Calculated properties

With rev-vdW-DF2, we obtain for trigonal WC<sub>2</sub>SiO<sub>8</sub> (space group #143) a crystallographic density D<sub>x</sub> of 2.751 g/cm^3, a mean nearest-neighbour distance of 1.471 Å, an a of 4.739 Å, a lattice constant c of 11.29 Å and a d<sub>avg</sub> (C site to first-shell neighbours) of 1.565 Å.

Calculations on trigonal NbW<sub>2</sub>MoS<sub>8</sub> (space group #156) (at 4 GPa) with rev-vdW-DF2 (remark: doubtful) yield a density of electronic states g(E) within roughly 0.4 eV on either side of the Fermi level of 0.188 states/eV per atom.

Calculations on monoclinic HfTa<sub>2</sub>V<sub>4</sub>N<sub>7</sub> (space group #12) with r2SCAN yield a volume per atom of 9.9 Å3/atom.

With LDA, we obtain for FePdAs2Se2 (space group P21) (at 2.5 GPa) a volume per atom of 16.4 Å3/atom.

With HSE06, we obtain for cubic HfSiO<sub>4</sub> (space group #216) (remark: doubtful: the step to a band edge, which was taken from another method's bands, may not hold here) a calculated minimum direct band gap of 7.214 eV.

As measured, NaI (Fm-3m) has a formation enthalpy of -287.7 kJ/mol (compiled standard enthalpy). With LDA, we obtain for NaI (space group I41/amd) (remark: doubtful: it includes the strain energy of another functional's geometry) a heat of formation of -1.39 eV/atom.

Calculations on a two-dimensional (2D) nanosheet of HfZrS<sub>4</sub> (+1% uniaxial strain in its plane, at right angles to a shortest lattice vector) with PBE+SOC yield a calculated minimum direct band gap of 1.184 eV.

With rev-vdW-DF2, we obtain for trigonal Ge<sub>2</sub>Ti<sub>2</sub>Te<sub>5</sub> (space group #164) (-0.75% biaxial strain in the (11-20) plane) a calculated band-gap energy of 0.00 eV.

With PBEsol, we obtain for BAlP2 (space group R3m) a static ε<sub>r</sub> of 11.1.

As measured, unstrained BeAl2O4 (chrysoberyl, Pnma) has a band gap of 9.0 eV (single crystal). With PBE, we obtain for chrysoberyl (BeAl<sub>2</sub>O<sub>4</sub>) (+3.38% shear strain between [001] and [100]) a calculated minimum direct band gap of 6.098 eV.

With SevenNet-l3i5 (machine-learned potential), we obtain for a two-dimensional (2D) nanosheet of SnSe<sub>2</sub> (+1.2% biaxial strain in its plane) (remark: without LO-TO splitting) a maximum zone-center phonon frequency (no LO-TO splitting) of 188 1/cm.

When BN (hexagonal (layered), P63/mmc) is measured, the smallest direct gap is 6.42 eV (film, 300 K, photocurrent excitation spectroscopy). With PBE, we obtain for w-BN (space group #186) (+1% uniaxial strain along [1-100]) a calculated minimum direct band gap of 8.103 eV.

Calculations on MgBi2TiS6 (space group R3) with PET-OMat-S (machine-learned potential) yield a volume per atom of 23.2 Å3/atom.

With PBE0, we obtain for trigonal Se (space group P3221) (remark: doubtful: it includes the strain energy of another functional's geometry) a relative energy vs. the P3121 polymorph of -0.07 meV per atom.

Calculations on cubic Cs<sub>2</sub>PdCuF<sub>6</sub> (space group #225) with LDA yield a heat of formation of -2.29 eV/atom.

Calculations on tetragonal Cu<sub>2</sub>GaInSe<sub>4</sub> (space group #82) with PBEsol yield a crystallographic density D<sub>x</sub> of 5.709 g/cm^3, a mean nearest-neighbour distance of 2.423 Å, an a of 5.667 Å, a lattice constant c of 11.37 Å and an average In-site bond length (4 nearest neighbors) of 2.607 Å.

Calculations on monoclinic SiGe<sub>2</sub>N<sub>4</sub> (space group #11) with LDA yield a calculated band-gap energy of 2.92 eV.

With SevenNet-0 (machine-learned potential), we obtain for monoclinic LuInO<sub>3</sub> (space group #12) a volume per atom of 14.0 Å3/atom.

With PBE, we obtain for monoclinic HfTi<sub>3</sub>O<sub>8</sub> (space group #12) a crystallographic density D<sub>x</sub> of 5.576 g/cm^3, a mean nearest-neighbour distance of 1.975 Å, an a of 9.376 Å, a lattice parameter b of 6.079 Å, a lattice constant c of 4.704 Å and a β (conventional cell) of 90.40 degrees.

Experimentally, InN (P63mc) has a = 3.533, c = 5.693 Å (hexagonal) and a density of 6.88 g/cm³ (wurtzite, 300 K). With PBEsol, we obtain for wurtzite InN (space group P63mc) an a of 3.539 Å, a lattice constant c of 5.716 Å, a crystallographic density D<sub>x</sub> of 6.901 g/cm^3, a mean nearest-neighbour distance of 2.157 Å, a shortest center-to-vertex distance in the In coordination polyhedron of 2.157 Å and a longest center-to-vertex distance in the In coordination polyhedron of 2.166 Å.

With MACE-MPA-0 (machine-learned potential), we obtain for orthorhombic TiZr<sub>2</sub>NbSi<sub>4</sub> (space group #25) (remark: without LO-TO splitting) a maximum zone-center phonon frequency (no LO-TO splitting) of 349 1/cm.

With revPBE, we obtain for orthorhombic TiNbGe<sub>2</sub>Si<sub>2</sub> (space group #22) (+2% uniaxial strain along [010], other dimensions held) a density of electronic states g(E) within roughly 0.2 eV on either side of the Fermi level of 0.291 states/eV per atom.

Calculations on monoclinic CuC<sub>5</sub>N<sub>3</sub>H<sub>4</sub>S (space group #4) with optB88-vdW yield a directional harmonic mean hole mass ⟨1/m<sub>h</sub>*⟩⁻¹ of 1.264 mₑ.

In the lab, Ga0.5In0.5P (alloy, F-43m) shows a band gap of 1.98 eV. Calculations on trigonal InGaP<sub>2</sub> (space group #156) with PBEsol+SOC yield a calculated band-gap energy of 0.58 eV.

With LDA, we obtain for CsCl-type CsH (space group Pm-3m) (remark: doubtful) a directional harmonic mean hole mass ⟨1/m<sub>h</sub>*⟩⁻¹ of 0.350 mₑ.

With PBE, we obtain for rhombohedral ScBiMn<sub>2</sub>O<sub>6</sub> (space group #146) a magnetic moment of 0.20 μ_B/atom.

With LDA, we obtain for rhombohedral MgZn<sub>7</sub>O<sub>8</sub> (space group #160) (-1.5% biaxial strain in the (10-10) plane, other dimensions held) a directional harmonic mean hole mass ⟨1/m<sub>h</sub>*⟩⁻¹ of 0.473 mₑ.

With PBEsol, we obtain for rhombohedral Li<sub>2</sub>BiVO<sub>6</sub> (space group #146) an electron effective mass of 1.19 mₑ.

With LDA, we obtain for wurtzite BP (space group #186) (at 5 GPa) a volume change of -2.662 %.

With PET-OMat-S (machine-learned potential), we obtain for Al₂LuYO₆ (space group I4̄2m) (at 10 GPa) (remark: without LO-TO splitting) a maximum zone-center phonon frequency (no LO-TO splitting) of 831 1/cm.

Calculations on tetragonal HfZrO<sub>4</sub> (space group #88) (+3% biaxial strain in the (001) plane, other dimensions held) with r2SCAN yield a ΔE vs. the undeformed cell of 35.60 meV per atom and an average in-plane stress (tensile positive) of 16.46 GPa.

With r2SCAN, we obtain for cubic MgCa<sub>2</sub>TeO<sub>6</sub> (space group #225) a volume per atom of 11.8 Å3/atom.